DFT results

| Compound | Space group | Case | Functional | Remark | Result | experiment |
|---|---|---|---|---|---|---|
| PtCu2 | P-3m1 | - | DFT-r2SCAN | - | calculated density 13.67 g/cm3; average nearest-neighbor distance ⟨d_NN⟩ 2.552 Å; a-axis lattice constant 2.676 Å; cell parameter along the c axis 6.310 Å; average nearest-neighbor distance at the 12-coordinate Pt site 2.673 Å | - |
| Cu3Au-type PtCu3 | - | - | EAM (force field) | without LO-TO splitting | highest Γ-point phonon frequency 272 cm-1 | - |
| ordered CdS0.5Se0.5 | Cm | - | DFT (LDA) | - | energy difference ΔE with respect to the Cm arrangement having 44% dissimilar-atom pairs 1.453 meV/atom | - |
| Sn5ZnO6 | Pmm2 | uniaxially strained by +2% along [010] | PBE+D3(BJ) | doubtful: the gap is so narrow that the bands may be inverted | effective mass of electrons 0.42 m₀ | - |
| SnBiBr | P3m1 | - | DFT (LDA) | - | E_form -0.2 eV atom⁻¹ | - |
| VNbO4 | I-4m2 | uniaxially strained by -2.25% along [001] | DFT-PBE | - | computed energy gap 0.0 eV | - |
| LaSb5O12 | R-3m | - | DFT-PBEsol | - | a-axis lattice constant 7.320 Å; cell parameter along the c axis 16.50 Å; calculated density 6.115 g/cm3; average nearest-neighbor distance ⟨d_NN⟩ 2.030 Å | a = 7.271, c = 16.467 Å (single crystal, 295 K, single-crystal XRD) |
| half-Heusler MgAuSn | - | 3 GPa | PET-MAD-S 1.6 (machine-learned potential) | - | atomic volume 21 A^3/atom | MgAuSn (F-43m) at ambient pressure: volume = 21.95 Å³/atom (diffraction) |
| GaAlB2N4 | P3m1 | - | r²SCAN+rVV10 | - | effective mass of electrons 0.41 m₀ | - |
| Li2Cr3TeO8 | P6_3mc | - | PBE+U | - | highest spin moment of any atom 2.910 μ_B | - |
| B2 ScAl | - | in the ScPt lattice | DFT-PBE | - | average nearest-neighbor distance ⟨d_NN⟩ 2.859 Å; average nearest-neighbor distance at the 8-coordinate Al site 2.859 Å | - |
| LuScO3 | P2/m | - | RPBE | - | computed energy gap 3.7 eV | - |